According to r²SCAN+U, Lu2CuTiO6 (#26) has a volume of 12.1 Å^3/atom.
According to r2SCAN, RbMn2FeS4 (#3) has a volume of 26.9 Å^3/atom.
According to r²SCAN+U, Li2CoSiO4 (#4) has a volume of 10.3 Å^3/atom.
In the lab, NiCN2 (P63/mmc) shows a volume of 9.98 Å³/atom (293 K, diffraction). According to r2SCAN, NiCN2 (#58) has a volume of 9.5 Å^3/atom.
According to r2SCAN, Li2WAl (#129) has a volume of 17.3 Å^3/atom.
At the PBEsol level, TlNb2CTe2 (P-3m1) shows a volume of 20.5 Å^3/atom.
At the r2SCAN level, KYSe2 (#227) shows a volume of 28.7 Å^3/atom.
Measurements on AgHgSI (Pmma) find a volume of 29.06 Å³/atom (diffraction). According to r²SCAN+rVV10, AgHgSI (#19) has a volume of 28.8 Å^3/atom.
At the r2SCAN level, CoSn (P6/mmm) shows a volume of 16.7 Å^3/atom.
At the PBE level, LaScIr (P4/nmm) shows a volume of 24.1 Å^3/atom.
According to r²SCAN+rVV10, NbMoTe3I (#156) has a volume of 26.7 Å^3/atom.
At the r2SCAN level, ThNi8BeSi4 (#140) shows a volume of 12.0 Å^3/atom.
At the r2SCAN level, quadruple perovskite Cu3CdFe4O12 shows a volume of 9.5 Å^3/atom.
According to r2SCAN, SnP7 (R-3) has a volume of 26.7 Å^3/atom.
In the lab, BaZnO2 (P3121) shows a volume of 16.84 Å³/atom (diffraction). According to r2SCAN, BaZnO2 (P63/mmc) has a volume of 21.5 Å^3/atom.
According to r²SCAN+rVV10, BiSbS3 (#62) has a volume of 24.8 Å^3/atom.
According to r2SCAN, Li2Co2SnS5 (#5) has a volume of 20.3 Å^3/atom.
At the HSE06 level, TlScSe2 (R-3m) shows a volume of 26.2 Å^3/atom.
At the r2SCAN level, SrCo2Al9 (P6/mmm) shows a volume of 17.3 Å^3/atom.
According to r²SCAN+D4, CH3SeCl3 (#12) has a volume of 20.4 Å^3/atom.
At the PBE level, LiLa4RhSi4 (P21/m) shows a volume of 23.3 Å^3/atom.
In experiments on BaBiBS4 (C2/m), the volume is 24.76 Å³/atom (293 K, diffraction). At the r2SCAN level, BaBiBS4 (#12) shows a volume of 25.6 Å^3/atom.
According to r2SCAN, Mg6Ni2Sn (#71) has a volume of 19.1 Å^3/atom.
At the r2SCAN level, HfNF (P4/nmm) shows a volume of 13.2 Å^3/atom.
According to PBE, ScAlO (#129) has a volume of 16.7 Å^3/atom.
According to r²SCAN+rVV10, NaTlAg2F6 (#14) has a volume of 14.3 Å^3/atom.
According to r²SCAN+U, MnReCl6 (#5) has a volume of 25.9 Å^3/atom.
According to r²SCAN+rVV10, SnTa2WS6 (#182) has a volume of 20.3 Å^3/atom.
At the r²SCAN+U level, K8Ni2Mo3O16 (#5) shows a volume of 19.3 Å^3/atom.
At the PBE level, BaHfN2 (#129) shows a volume of 18.2 Å^3/atom.
As measured, KReO4 (I41/a) has a volume of 16.92 Å³/atom (diffraction). According to r2SCAN, KReO4 (#88) has a volume of 16.9 Å^3/atom.
According to r2SCAN, Zr6FeIn2 (#189) has a volume of 21.7 Å^3/atom.